[GGA-PBEsol] HfZr2VS8 [Amm2]: density = 4.105 g/cm³, mean distance to the nearest neighbour = 2.402 Å, lattice constant a = 3.556 Å, lattice constant b = 9.870 Å, lattice constant c = 15.41 Å, mean distance from the S site to its 2 nearest neighbours = 2.443 Å
[GGA-PBE] Ti₃IrSi₄ [Pm]: density of states within about 0.2 eV of the Fermi level = 0.546 states/eV per atom
[LAK] MnCoSn₂ [Fm-3m], (111)-plane biaxial strain: -0.8% (remark: not the ground state): density of states within about 0.2 eV of the Fermi level = 0.826 states/eV per atom, mean Fermi velocity = 3.568 10⁵ m/s, spin polarisation near the Fermi level = -51.28 %, largest spin moment on one atom = 3.593 μB
[PET-OMat-S+D3(BJ) (machine-learned potential)] In₂Sb₂S₃Te₃ [Cm]: energy of formation = -0.3 eV/atom
[GGA-PBEsol] Sr₂CrO₄ [Fmmm] (remark: not the ground state; doubtful: it relaxed to a cell whose proportions differ from the given one's by over 8%): density of states within about 0.4 eV of the Fermi level = 0.524 states/eV per atom, largest spin moment on one atom = 1.652 μB
[GGA-PBE] Hf2ZrNbO8 [Pmm2], -2% biaxial strain in the (001) plane: lattice constant a = 3.520 Å, lattice constant b = 3.520 Å, lattice constant c = 10.52 Å, density = 8.529 g/cm³, mean distance to the nearest neighbour = 2.040 Å, shortest distance from O to its first shell of neighbours = 2.021 Å
[MACE-MPA-0 (machine-learned potential)] SrLi9Co2 [P6/mmm]: elastic constant C44 = 8.25 GPa, Poisson's ratio (Hill average) = 0.223, longitudinal speed of sound in a polycrystal = 3.570 km/s, transverse speed of sound in a polycrystal = 2.132 km/s, elastic Debye temperature = 261.2 K
[GGA-PBEsol] Ag₂CO₃ [C2/m]: volume = 13 Å³/atom; vs experimental value: Ag2CO3 (P21/m): volume = 12.57 Å³/atom (diffraction)
[GW (G₀W₀@PBE)] SnSiC₂ [P-4m2], (100)-plane biaxial strain: -1%: calculated smallest direct gap = 2.628 eV
[GGA-PBE] Mn₅Pt₂Pd₃ [P2/m], (010) biaxial strain, ε_∥ = +3.6%, ε_⊥ = 0: net moment = 2.2 μB/atom
[DFT-LDA] PbMnI₄ [R-3m], (0001) biaxial strain, ε_∥ = +1%, ε_⊥ = 0: net moment = 0.8 μB/atom
[MACE-MPA-0 (machine-learned potential)] Al₃PAs₂ [P3m1]: bulk modulus = 88 GPa